{"formula": "In3Al2GaN6", "sg": "P31m", "xc": "PBEsol", "theoretical width of the largest electronic gap close to EF [eV]": 0.761, "theoretical HOMO-LUMO gap [eV]": 0.761}
{"formula": "LiCuIn₂F₈", "sg": "C2/m", "xc": "PBEsol", "density ρ [g cm⁻³]": 4.813, "average nearest-neighbor distance ⟨dNN⟩ [Å]": 2.060, "unit-cell parameter a [Å]": 9.243, "unit-cell parameter b [Å]": 7.006, "unit-cell edge length c [Å]": 6.634, "conventional-cell β [°]": 133.4}
{"formula": "Sb₂Se₃", "sg": "Pnma", "xc": "PBE+D3", "theoretical band gap [eV]": 0.8, "experimental value": "band gap 1.2 eV (300 K)"}
{"formula": "ordered W₀.₅Mo₀.₅S₂", "sg": "Cm", "case": "2D sheet, 1 layer", "xc": "PBE0@PBE", "VBM depth below vacuum [eV]": 6.4}
{"formula": "corundum-type Ga₂O₃", "xc": "r2SCAN", "single-crystal elastic constant C44 [GPa]": 87.59, "isotropic Poisson ratio (VRH)": 0.307, "isotropic aggregate VP [km s⁻¹]": 7.603, "polycrystalline shear wave velocity [km s⁻¹]": 4.009, "Debye characteristic temperature from elastic data [K]": 627.0, "experimental value": "Ga2O3 (C2/m): Poisson's ratio 0.31 (single crystal, resonant ultrasound spectroscopy), Debye temperature 738 K"}
{"formula": "monoclinic GaTe", "sg": "C2/m", "case": "sheet, 2 layers", "xc": "PBE+D3(BJ)", "average nearest-neighbor distance ⟨dNN⟩ [Å]": 2.560, "separation of the outermost nuclei along the surface normal [Å]": 12.84, "average layer spacing d_avg [Å]": 7.355}
{"formula": "La₂Pt₃AuSi₄", "sg": "Amm2", "xc": "PBEsol", "ΔEf [eV/atom]": -1.0}
{"formula": "TiSiC₂(112̄0) surface", "sg": "P6₃mc", "case": "8.1 Å film", "xc": "PW91", "remark": "doubtful: it includes the strain energy of another functional's geometry", "E_surf [J m-2]": 2.1}